Computed values

Compound & Symmetry & System & Method & Remark & IP [eV] & experiment \\
\hline
GaAlNAs & P3m1 & (11$\bar{2}$0) face, film thickness 5.3 Å & DFT (PBEsol) & - & 5.03 & - \\
GeSi$_{3}$ & R3m & (11$\bar{2}$0) face, H-terminated 5.8 Å slab & HSE06@PBE & - & 5.16 & - \\
Na2CoGaO4 & C2/m & (010) surface, 7.3 Å film & vdW-DF-cx & - & 3.16 & - \\
VAsO5 & P-1 & sheet, 1 layer & PBE+D3(BJ) & - & 8.82 & - \\
berndtite (SnS$_{2}$) & P$\bar{3}$m1 & two-dimensional (2D) nanosheet, layer count 2 & PBEsol+D3(BJ) & - & 6.73 & SnS2 (P-3m1): ionisation energy 6.44 eV (single crystal, 300 K, slight surface contamination, possible band bending, XPS) \\
LiOH & - & two-dimensional (2D) nanosheet & HSE03 & - & 6.20 & - \\
CdHgS2 & P3m1 & (11-20) surface, 4.2 Å film & DFT (PBEsol) & - & 5.89 & - \\
Ga$_{2}$AlSb$_{3}$ & Imm2 & (1 0 0) face, film thickness 8.8 Å & DFT (PBE) & - & 4.64 & - \\
MgTiO$_{3}$ & - & As-on-O substitution in a sheet, 1 of 18 replaced & DFT (r2SCAN) & doubtful & 4.42 & - \\
In2Ga2AlAs5 & Cm & (010) surface, 8.2 Å film & HSE06@PBE & - & 5.39 & - \\
In$_{4}$GaP$_{4}$As & Cm & (0 1 0) face, film thickness 6.2 Å & DFT (PBEsol) & - & 5.20 & - \\
W$_{2}$Mo$_{2}$S$_{5}$Se$_{3}$ & - & I-on-Se substitution (site 2 of 3) in a sheet, x_I = 16.7% & HSEsol & doubtful & 4.68 & - \\
Ge$_{2}$SSe & P2$_{1}$/m & two-dimensional (2D) nanosheet, layer count 2 & HSE06@PBE & - & 5.21 & Ge2SSe (alloy, Pnma): ionisation energy 5.6 eV (XPS) \\
Sn$_{2}$PbGeSe$_{4}$ & - & two-dimensional (2D) nanosheet & HSEsol & doubtful & 4.73 & - \\
Pb$_{4}$SnS$_{5}$ & R$\bar{3}$m & (11$\bar{2}$0) face, film thickness 6.3 Å & DFT (PBE) & - & 4.00 & - \\
In$_{2}$TeSe & - & two-dimensional (2D) nanosheet & DFT (r2SCAN) & doubtful & 5.57 & - \\